La8P2Te4SeS in C2/m by PET-OMat-S (machine-learned potential) -> ΔH_f -1.76 eV/atom
O4 Sn1 Zr1 in P-42_1m by r2SCAN50 (remark: doubtful: it includes the strain energy of another functional's geometry) -> ΔE relative to the I41md configuration -0.924 meV per atom
Al2 B2 Ga1 N1 P4 in Imm2 by DFT (r2SCAN) -> V/N 14.8 Å³/atom
As1 Au1 Sb1 in P2_13, at 2 gigapascals by N12 -> average DOS within approximately ±0.4 eV of the Fermi level 0.392 states/eV per atom
lanthanum orthoantimonate in I4_1/a by DFT (PBEsol) -> harmonic average of the effective mass of holes over crystal directions 3.707 m₀
Co1 Mn1 in Pm-3m by MGGAC -> magnetization M 2.05 μ_B/atom
Ag3 Hg1 in Pm-3m by PET-OMAD-S (machine-learned potential) -> V/N 17.5 Å³/atom
ordered GaTe0.5Se0.5 in P3m1, P3m1-ordered, unlike-pair fraction 33% by vdW-DF-cx (remark: doubtful: it includes the strain energy of another functional's geometry) -> ΔH_f -0.40 eV/atom
Al3Ga3S6TeSe2 in Cm, +1% biaxial strain in the (001) plane by DFT (LDA) -> electron effective mass m* 0.22 m₀
Cd1 Li2 O4 Pb1 in Cmmm by DFT (r2SCAN) -> crystal density 7.204 g cm⁻³, avg. NN distance r_NN 2.120 Å
Sc5Ga3N8 in P2/m by hybrid DFT (HSE06) -> theoretical E_gap 2.17 eV
ZrRu5Si4 in P4/mmm by MACE-MPA-0 (machine-learned potential) -> Voigt–Reuss–Hill shear modulus 92.23 GPa, modulus of elasticity (Hill average) 247.1 GPa, elastic modulus C11 468.1 GPa, elastic modulus C12 139.1 GPa, elastic modulus C13 165.9 GPa, elastic modulus C33 430.1 GPa
Sc3RhGaAl2SnGe in Pm by DFT (r2SCAN) -> average DOS within approximately ±0.4 eV of the Fermi level 0.337 states/eV per atom
Mg2GeO4 in Fd-3m, at 5 GPa by DFT (PBEsol) -> V/N 9.8 Å³/atom [observed: Mg2GeO4 (Fd-3m) at ambient pressure: volume = 10.01 Å³/atom (diffraction)]
Cd1 Cu4 Sc1 in F-43m by MACE-MPA-0 (machine-learned potential) -> polycrystalline longitudinal sound velocity 4.764 km/s, v_t (polycrystal) 2.534 km/s, Debye temperature derived from elastic moduli 343.2 K
Al1 Bi1 O6 Ti2 in I4mm by DFT (PBEsol) -> magnetization M 0.09 μ_B/atom
Cu1 F6 Gd1 in R-3m, with the lattice vectors of LaCuF6 by PBEsol+SOC -> magnetization M 1.12 μ_B/atom
Cu3 Zr4 in I4/mmm by DFT (PBEsol) -> average DOS within approximately ±0.2 eV of the Fermi level 0.630 states/eV per atom
Br6 Hf1 Hg3 Se2 in P2_1/c by DFT (PBEsol) -> electron effective mass m* 0.40 m₀
C1 Hf1 Ta2 in Cmmm, +3% axial strain in the [100] direction by PET-MAD-S 1.6 (machine-learned potential) -> V/N 16.3 Å³/atom
Mo1 S8 Sr1 W5 in P1 by PET-MAD-S 1.6 (machine-learned potential) -> V/N 19.3 Å³/atom
Mo2 S6 Ti1 in P-31m, with the lattice vectors of Hf2TiS6 by HSEsol -> maximum local spin moment 0.388 μ_B
C6H2B2Cl2O4 in P-1 by r2SCAN+D4 (remark: doubtful) -> electron effective mass m* 2.54 m₀
Pd1 Rh1 Ti6 in Pm-3, with the lattice vectors of V6RhPd by MACE-MPA-0 (machine-learned potential) -> polycrystalline longitudinal sound velocity 6.473 km/s, v_t (polycrystal) 2.975 km/s, Debye temperature derived from elastic moduli 418.1 K